DFT results

* VFe2Ru (F-43m, cubic): r²SCAN heat of formation -0.14 eV per atom
* Na2BaPb (Fm-3m, cubic): r2SCAN+rVV10 G-modulus 15 GPa, Young modulus 36 GPa
* CaFeF6 (P42/mcm, tetragonal): r2SCAN+U calculated energy gap 0.97 eV
* PrOBr (P4/nmm, tetragonal): PBE volume 24.7 Å³/atom [expt.: volume 20.59 Å³/atom (293 K, diffraction)]
* Si4BiAs5 (P-3m1): r2SCAN+rVV10 density ρ 4.68 g/cm3, crystal binding energy relative to isolated atoms 3.75 eV per atom
* NaAg4S2I (Cm, monoclinic): r2SCAN+rVV10 density ρ 6.08 g/cm3, ΔE vs. competing phases 51 meV per atom, crystal binding energy relative to isolated atoms 3.07 eV per atom
* K2AgNbS4 (Fddd, orthorhombic): r2SCAN+rVV10 volume 26.9 Å³/atom [expt.: volume 27.62 Å³/atom (diffraction)]
* Sr4CaPtHg2 (Fmmm): r²SCAN density ρ 6.06 g/cm3, ΔE vs. competing phases 20 meV per atom, crystal binding energy relative to isolated atoms 2.56 eV per atom, density of states at the Fermi level 0.71 per eV per atom